Simulation summary

GaAlO3 in C2/c (same cell size and shape as ScGaO3) was studied in GGA-PBEsol, where its CBM effective mass equals 0.24 mₑ. Sb2Te3 in R-3m ((10-10)-plane biaxial strain: -1.5%) was studied in OFR2, where its DOS near EF (about ±0.2 eV) equals 0.333 states/eV per atom. Within r²SCAN, Co6HfGe4 in P-6m2 is found to have an elastic stiffness coefficient c33 of 305.1 GPa, an elastic stiffness coefficient c44 of 107.4 GPa, a polycrystalline Poisson's ratio ν (Hill average) of 0.310, a longitudinal wave velocity of the polycrystalline aggregate of 5.734 km/s, a polycrystalline transverse sound velocity of 3.008 km/s and an elastic-constant Debye temperature TD of 430.6 K. Within r2SCAN+D3(BJ), Ne in Fm-3m is found to have a CBM effective mass of 0.76 mₑ. In experiments on Ne (solid, Fm-3m), the electron mass is 0.5 m_e (from Wannier series of methyl iodide impurity, impurity absorption spectra). Within r²SCAN, Mo2Nb2CN3 in P3m1 (ε_[0001] = -2.4%, uniaxial) is found to have a cell length a of 2.943 Å, a cell length c of 11.22 Å, a calculated density of 8.518 g/cm^3, a nearest-neighbor distance averaged over all atoms of 2.176 Å, a minimum distance from N to its nearest neighbors of 2.145 Å and a first-shell N bond distance (max.) of 2.279 Å. Sn4Cu2NbZr in Cm was studied in BEEF-vdW (remark: doubtful: it includes the strain energy of another functional's geometry), where its ΔHf equals -0.12 eV/atom. Within GGA-PBEsol, Nb6Fe7 in R-3m (at 2 GPa) is found to have a V/N of 13.4 A^3/atom. Within mBEEF, Ga3InP4 in P3m1 is found to have a calculated band gap Eg of 1.28 eV. Within rev-vdW-DF2, WO2 in I41/amd is found to have a ΔHf of -1.94 eV/atom. When WO2 (monoclinic, P21/c) is measured, the formation enthalpy is -589.5 kJ/mol (298 K). Within GGA-PBEsol, Ti3Y5N8 in R-3m (remark: without LO-TO splitting) is found to have a highest-frequency Γ mode without LO–TO splitting of 667 cm⁻¹. BiAs3Se6 in P21/m ((001)-plane biaxial strain: +0.75%) was studied in PET-MAD-S 1.6 (machine-learned potential), where its total energy per atom referenced to zero strain equals 0.489 meV atom⁻¹ and its half-trace of the in-plane stress tensor (compression negative) equals 0.368 GPa. Ga2Li2Se3Te in C2 (same cell size and shape as Li2Ga2S3Te) was studied in SevenNet-0 (machine-learned potential), where its bulk modulus B0 equals 53 GPa. C18H12N2Te2 in C2 was studied in HSEsol, where its calculated band gap Eg equals 3.02 eV. Within GGA-PBEsol, Zn4ScZr in P63mc (same cell size and shape as ScAgZn4) is found to have a bulk modulus B0 of 126 GPa. Bi3Sr4Li4Sb in I4mm (ε_[100] = +1.5%, uniaxial) was studied in DD-r2SCANH, where its calculated direct band gap equals 1.468 eV. Within r²SCAN, RuZrSb in P31m is found to have a ΔHf of -0.64 eV/atom. NaSr2Fe2N3 in C2/c (-3% uniaxial strain along [100]) was studied in GGA-PBEsol, where its highest spin magnetic moment among all atomic sites equals 1.865 μ_B, its total energy per atom referenced to zero strain equals 2.489 meV atom⁻¹ and its σ (uniaxial, tension positive) equals -1.640 GPa. Within vdW-DF, Pt3CoNb4Ge4 in Pm is found to have a calculated band gap Eg of 0.00 eV. Within rVV10, C4H9N5 in C2/c (-0.5% biaxial strain in the (001) plane) is found to have a total energy per atom referenced to zero strain of 0.056 meV atom⁻¹ and a half-trace of the in-plane stress tensor (compression negative) of -0.224 GPa. TiBa2O3F2 in P4/nmm was studied in HSE, where its V/N equals 15.6 A^3/atom. Within BLYP+D3, Se2S in C2 (remark: doubtful) is found to have a reciprocal of the direction-averaged inverse hole effective mass of 0.400 mₑ. Within TPSS, InB6N4As3 in Imm2 ((010)-plane biaxial strain: -2.4%) is found to have a calculated band gap Eg of 0.00 eV. NiPt2Cr in I-4m2 was studied in TASK, where its net spin moment equals 0.21 μ_B/atom. dry ice (CO2) (ε_[110] = +1.5%, uniaxial) was studied in r2SCAN+D3(BJ), where its V/N equals 13.6 A^3/atom. Measurements on unstrained CO2 (Pa-3) find a volume of 14.82 Å³/atom (150 K, diffraction). Within GGA-PBEsol, AlScO3 in R-3c is found to have a reciprocal of the direction-averaged inverse hole effective mass of 0.912 mₑ. Within PET-OMat-S (machine-learned potential), Al3Cu8CoTi4 in P4/mmm ((001)-plane biaxial strain: -0.8%) is found to have a total energy per atom referenced to zero strain of 0.277 meV atom⁻¹ and a half-trace of the in-plane stress tensor (compression negative) of -0.394 GPa. ScSH in P-6m2 was studied in GW (G₀W₀@HSE06), where its calculated band gap Eg equals 2.19 eV. SrCaY4O8 in F-43m (-2.4% biaxial strain in the (001) plane) was studied in r²SCAN, where its calculated density equals 4.539 g/cm^3, its nearest-neighbor distance averaged over all atoms equals 2.273 Å, its minimum distance from Sr to its nearest neighbors equals 2.374 Å, its first-shell Sr bond distance (max.) equals 2.374 Å and its ε⊥ (normal to the (001) plane) equals 2.874 %. Bi2LaO4Cl in P4/mmm ((001)-plane biaxial strain: +0.5%) was studied in PBEsol+D3(BJ)-ATM (remark: doubtful), where its reciprocal of the direction-averaged inverse hole effective mass equals 1.000 mₑ. Sc2MgSiO6 in R-3 was studied in GGA-PBEsol, where its V/N equals 9.9 A^3/atom. Within GLLB-SC, chalcopyrite MgGeAs2 ((100)-plane biaxial strain: -1.2%) is found to have a reciprocal of the direction-averaged inverse hole effective mass of 0.218 mₑ. GaTaO4 in P1 was studied in r²SCAN, where its V/N equals 10.8 A^3/atom.